Simulation summary

Crystal & Space group & System & Theory & Remark & Result & experiment \\
\hline
Hf$_5$Ti$_2$C$_7$ & No. 12 & P substituting for C (site 2 of 4), on 1 of 21 sublattice sites & DFT-HSE06 & - & N(E) within ~0.4 eV of E$_F$ 0.098 states/eV per atom & - \\
Co$_2$Pd$_2$Ni$_5$ & - & (100)-oriented film, ≈10-Å-thick layer with the outermost Co substituted by Mn, indices in the ordered crystal's lattice basis & DFT-HSE06 & - & N(E) within ~0.2 eV of E$_F$ 0.223 states/eV per atom; spin polarization near E$_F$ -5.20 %; maximum local spin moment 4.357 Bohr magnetons & - \\
La$_3$In$_4$Ge & No. 140 & - & DFT-r2SCAN & - & a 8.676 angstrom; c-axis lattice parameter 12.19 angstrom & a = 8.517, c = 11.902 Å (single crystal, single-crystal X-ray diffraction) \\
Mn$_2$HfWO$_8$ & No. 65 & F substituting for O (next to 2 Mn and 1 W), on 1 of 16 sublattice sites & DFT-r2SCAN & not the ground state & total spin magnetic moment of the cell 17 Bohr magnetons; maximum local spin moment 4.181 Bohr magnetons & - \\
LaPdSi$_2$ & No. 63 & - & r²SCAN+SOC & - & N(E) within ~0.4 eV of E$_F$ 0.371 states/eV per atom & - \\
ordered InP$_{0.25}$As$_{0.25}$Sb$_{0.5}$ & No. 121 & neutral Sb-site vacancy, supercell size: 32 atoms & PBE0 & - & maximum local spin moment 0.032 Bohr magnetons & - \\
Ag$_7$Cu & No. 123 & (110) facet, film 10.1 angstroms in thickness & DFT-PBEsol & - & surface energy γ 1.1 J m⁻² & - \\
Fe$_6$Ga & No. 166 & - & r²SCAN+rVV10 & - & net spin moment 2.2 μB/atom & - \\
Ca$_2$CuF$_8$ & No. 12 & - & DFT-r2SCAN & - & maximum local spin moment 0.587 Bohr magnetons & - \\
ordered Sn$_{0.5}$Ge$_{0.5}$Te & No. 160 & two-dimensional crystal, 1 layer thick & HSE12s & - & theoretical direct gap E$_g$,dir 1.426 eV & - \\
D022 TaAl3 & I4/mmm & La substituting for Ta, 1 in 9 & DFT-HSE06 & - & energy of substitution 2.2 eV & - \\
Mn$_2$PtNi$_9$ & No. 164 & (0001) facet, film 18.4 angstroms in thickness & SevenNet-0 (machine-learned potential) & - & surface energy γ 1.4 J m⁻² & - \\
MgLaRhSi$_2$ & No. 119 & Ge substituting for Si, on 1 of 10 sublattice sites & DFT-PBEsol & - & energy of substitution 0.0 eV & - \\
ordered PbSe$_{0.5}$Te$_{0.5}$ & No. 141 & neutral Pb-site vacancy, 32-atom cell, chemical potentials of the pure elements & r²SCAN+rVV10 & doubtful & energy of formation 2.3 eV & - \\
ordered Mg$_{0.5}$Cd$_{0.5}$Se$_{0.25}$Te$_{0.75}$ & No. 5 & neutral Mg-site vacancy (next to 1 Se and 3 Te), supercell size: 32 atoms & DFT-PBEsol & doubtful: the moment doesn't fit the electron count, so bands are partly filled on this k-mesh & total spin magnetic moment of the cell 0.613 Bohr magnetons; maximum local spin moment 0.098 Bohr magnetons & - \\
EuAl$_2$Ge$_2$ & No. 164 & neutral Al-on-Eu antisite defect, supercell size: 30 atoms & HISS & - & N(E) within ~0.4 eV of E$_F$ 0.119 states/eV per atom; spin polarization near E$_F$ 17.38 %; total spin magnetic moment of the cell 35.34 Bohr magnetons; maximum local spin moment 6.962 Bohr magnetons & - \\
Sn$_4$P$_7$N & No. 146 & - & DFT-r2SCAN & - & ΔE$_f$ 0.1 eV atom⁻¹ & - \\
B8 aluminum phosphide & - & - & DFT-PBEsol & - & N(E) within ~0.4 eV of E$_F$ 0.204 states/eV per atom & - \\
Mn$_2$Fe$_9$Pt & No. 10 & - & DFT-r2SCAN & doubtful: the cell isn't fully relaxed & N(E) within ~0.4 eV of E$_F$ 0.743 states/eV per atom; spin polarization near E$_F$ -45.44 %; maximum local spin moment 3.171 Bohr magnetons & - \\
Ca$_2$SCl$_2$ & No. 166 & Se substituting for S, on 1 of 7 sublattice sites & r²SCAN+D3(BJ) & - & energy of substitution 0.4 eV & - \\
CuPtBiS$_3$ & No. 19 & Se substituting for S (next to 1 Cu and 2 Pt), on 1 of 24 sublattice sites & DFT-PBEsol & - & energy of substitution 0.4 eV & - \\
CaMgP2Se6 & R3 & - & r²SCAN+rVV10 & - & electron band mass 0.70 m₀ & - \\
MgLaY & I4mm & (100) surface, 3.7 Å film & DFT-r2SCAN & - & nearest-neighbor distance averaged over all atoms 3.340 angstrom; slab thickness between the outermost nuclei 2.282 angstrom; separation of the closest pair of atoms 3.207 angstrom & - \\
Sc$_2$Hf$_2$N$_3$ & No. 12 & - & DFT-r2SCAN & - & N(E) within ~0.2 eV of E$_F$ 0.290 states/eV per atom & - \\